low-pressure magnesium boron nitride, Nb at the Mg position (NbMg) (3-fold site), 1 of 24 replaced / PBEsol+SOC (remark: doubtful: the moment doesn't fit the electron count, so bands are partly filled on this k-mesh) / net spin moment of the cell 2.013 μB / largest spin moment on one atom 1.071 μB / largest orbital moment on one atom, in size 0.005 μB
Sc5As4Se (space group I4/m), neutral Sc vacancy (next to 5 As and 1 Se), 30-atom cell / HSE06 hybrid DFT / density of states within about 0.4 eV of the Fermi level 0.080 states/eV per atom
Bi5Ca8S (space group I-4), neutral Bi vacancy (VBi) (site 1 of 2), 28-atom supercell, referenced to the pure elements / HSE06 hybrid DFT (remark: doubtful: it includes the strain energy of another functional's geometry) / formation energy 1.1 eV
ZnNi4Ca2P3 (space group C222), Se at the P position (SeP) (5-fold site), 1 of 9 replaced / HSE06 hybrid DFT / density of states within about 0.4 eV of the Fermi level 0.310 states/eV per atom
ordered Hf0.5Ti0.5N (space group P6_3/mmc), neutral Ti-on-Hf antisite (TiHf), 32-atom supercell, referenced to the pure elements / HSE06 hybrid DFT (remark: doubtful: it includes the strain energy of another functional's geometry) / formation energy 0.2 eV
tetragonal AlPt3 (space group P4/mbm), Sn at the Pt position (SnPt) (site 3 of 3), 1 of 24 replaced / r2SCAN meta-GGA (remark: doubtful: a label or description may not fit the structure that was computed) / mean distance from the doped site to its 12 nearest neighbours 2.830 Å
ordered In0.75Ga0.25P(100) surface (space group I-42m), 14.4 Å thick layer / r2SCAN meta-GGA / electron affinity 4.1 eV
Pt7Ni2, (11-20) film, about 7 Å thick ({211} on the underlying cubic axes), with Ir for the outermost Pt / r2SCAN meta-GGA (remark: doubtful) / work function 5.3 eV
In4TlI5 (space group Immm) / SOGGA11 / calculated widest gap near the Fermi level 1.927 eV / calculated gap between filled and empty levels 1.927 eV
Heusler Ni2LiGe (space group Fm-3m), Cu at the Ni position (CuNi), 1 of 16 replaced / r2SCAN meta-GGA / density of states within about 0.4 eV of the Fermi level 0.555 states/eV per atom
half-Heusler PtTiGe (space group F-43m), Na at the Ge position (NaGe), 1 of 8 replaced / DFT (PBEsol) / substitution energy 3.9 eV
CoTl3Cl5 (space group I4/mcm), neutral native Tl interstitial (Tl_i), 36 atoms per supercell / r2SCAN meta-GGA / largest shift of a host atom 1.468 Å
RuFeRhGa (space group F-43m) / PBEsol+DMFT / largest lasting moment of a d shell in the paramagnet 2.811 μB / largest instantaneous moment of a d shell 2.983 μB
SnPb2CaS4 (space group P2/m) / DFT (PBEsol) / volume 24 Å³/atom
HfCoSi (space group Pnma), Al substituting for Co, 1 in 8 / HSE06 hybrid DFT / substitution energy 0.3 eV
diamond-cubic Ge (space group Fd-3m) / PET-OMAD-S (machine-learned potential) / shear modulus (Hill average) 39.44 GPa / Young's modulus (Hill average) 97.98 GPa / elastic constant C11 101.6 GPa / elastic constant C12 44.11 GPa / elastic constant C44 48.73 GPa / Poisson's ratio (Hill average) 0.242 [experiment: shear modulus = 54.5 GPa (isotropic aggregate from single-crystal elastic constants), Young's modulus = 130 GPa, C11 = 128.5 GPa (single crystal, 298 K, adiabatic), C12 = 47.9 GPa (single crystal, 293 K, ultrasonic), C44 = 67 GPa (diamond, single crystal), Poisson's ratio = 0.207 (isotropic average of measured elastic constants)]
α-arsenic tritelluride, Rh at the As position (RhAs) (3-fold site), 1 of 12 replaced / rVV10 (remark: doubtful) / calculated widest gap near the Fermi level 0.396 eV / calculated gap between filled and empty levels 0.396 eV [experiment: undoped As2Te3 (monoclinic, C2/m): band gap = 1.0 eV (0 K)]
NiFeTe (space group P-3m1), nanosheet, 2 ML / r²SCAN+rVV10 (remark: doubtful) / work function 4.2 eV
BiAsTe3 (space group P21/m) / HSE06 hybrid DFT / calculated band gap 0.8 eV
Zn5CdTe6 (space group P-4m2) / r2SCAN meta-GGA / lattice constant a 4.370 Å / lattice constant c 18.64 Å
MgZn3S3Se (space group P3m1), (11-20) surface, 7.8 Å film / PET-MAD-S 1.6+D3(BJ) (machine-learned potential) / surface energy 0.6 J/m2
Ni6Sc2Si, slab model of the (100) surface, ~8 Å thick, indexed on the ordered crystal's axes, outermost Ni replaced by Pt / HSEsol / calculated band gap 0.0 eV
NbRuP (space group Pnma), (001) surface, 14.3 Å film / r²SCAN+D3(BJ)-ATM / work function 4.0 eV
Sc2YLaO6 (space group Pmn2_1), neutral O vacancy (VO) (site 4 of 4), 40 atoms per supercell / HISS / calculated widest gap near the Fermi level 4.116 eV / calculated gap between filled and empty levels 2.502 eV
GaIn7P5As3 (space group P3m1), neutral In vacancy (VIn) (site 1 of 7), 48-atom supercell, referenced to the pure elements / r²SCAN+SOC (remark: doubtful: it includes the strain energy of another functional's geometry) / formation energy 4.4 eV
La2CaTe3, slab model of the (10-10) surface, roughly 12 Å in thickness, a {211} face of the cubic parent, outermost lanthanum substituted with yttrium / HSE06 hybrid DFT / work function 3.5 eV
Sn3YLa4(101) surface (space group I4/mcm), 13.9 Å thick layer / DFT (PBEsol) / work function 3.2 eV
NiAuIn2 (space group P-3m1), (10-10) surface, 14.4 Å film / r2SCAN meta-GGA / surface energy 0.9 J/m2
ZrAg3KSe4 (space group P-43m) / r2SCAN meta-GGA / electron effective mass 0.30 m_e
GeSbSe (space group C2/m), sheet, 1 layer / rev-vdW-DF2 / formation energy 0.1 eV/atom
SnPdSr (space group P-62m) / HSE06 hybrid DFT / volume 25 Å³/atom
Ir2Mn3Se8 (space group C2/m) / DFT (PBEsol) (remark: not the ground state) / density of states within about 0.4 eV of the Fermi level 0.446 states/eV per atom / spin polarisation near the Fermi level -3.77 % / largest spin moment on one atom 4.205 μB